Computed values

Formula & Symmetry & System & Theory & Remark & Result & experiment \\
\hline
Mg$_{3}$BN$_{3}$ & P4/mmm & - & PBE0-1/3 & - & computed largest spacing between adjacent energy levels near the Fermi level 2.679 eV; computed occupied-unoccupied gap 2.679 eV & - \\
Ti$_{6}$CSb & R-3 & Ge at the Sb position (GeSb), 1 out of 4 & DFT (r2SCAN) & - & substitutional energy 0.15 eV & - \\
SnSe3 & P21/m & (100) surface, 11.1 Å film & DFT (PBEsol) & - & mean distance to the closest neighbouring atom 2.487 Å; distance between the top and bottom atomic planes of the slab 8.899 Å; minimum nearest-neighbour distance 2.210 Å & - \\
monoclinic VTe$_{2}$ & - & nanosheet, thickness of 2 layers & r2SCAN+D3(BJ) & doubtful & work function Φ 5.06 eV & VTe2 (P-3m1): work function 4.7 eV (film, 1 layer, (001) face, 300 K, synchrotron photoemission) \\
TiCrN & P4/nmm & - & DFT (r2SCAN) & - & mean density of states in a window of roughly ±0.4 eV centred on E$_{F}$ 0.513 states/eV per atom & - \\
NbMoAg2Al4 & Pmm2, #25 & neutral vacant Al site (VAl) (site 1 of 4), simulation box of 32 atoms & DFT (r2SCAN) & - & mean radial displacement of the defect's first coordination shell (positive outward) 0.009 Å; maximum change in position of a host atom 0.092 Å & - \\
Mg$_{2}$Zn$_{4}$InGa$_{3}$O$_{12}$ & Pm & - & DFT (LDA) & - & atomic volume 11.3 Å³ per atom & - \\
MgSc$_{2}$Au & P4/mmm & neutral antisite Mg on the Au sublattice (MgAu), 32-atom supercell & DFT (r2SCAN) & - & mean radial displacement of the defect's first coordination shell (positive outward) 0.023 Å; maximum change in position of a host atom 0.127 Å & - \\
TaRhP & P31m & neutral C interstitial, 27-atom cell & DFT (PBEsol) & doubtful: the average over energy may be far from the value at the Fermi level itself, and can even change the other way & mean density of states in a window of roughly ±0.4 eV centred on E$_{F}$ 0.450 states/eV per atom & - \\
Ca4Sn2N & I41/amd & (001) surface, 14.3 Å film & hybrid DFT (HSE06) & doubtful: it includes the strain energy of another functional's geometry & surface energy per unit area 0.57 J m⁻² & - \\
Y$_{3}$Co$_{7}$Ni$_{2}$ & C2/m & neutral Ni vacancy defect (VNi), 36-atom host supercell, chemical potentials taken from the elemental phases & DFT (r2SCAN) & - & defect formation enthalpy ΔH$_{f}$ 1.10 eV & - \\
SnSi$_{2}$Ge$_{3}$ & Cc & Bi at the Sn position (BiSn), 1 out of 6 & DFT (r2SCAN) & - & a-axis lattice constant 7.032 Å; unit cell dimension b 12.26 Å; unit-cell parameter c 6.998 Å; average distance from the dopant site to its 4 nearest neighbors 2.747 Å; lattice volume change on a per-atom basis 1.102 % & - \\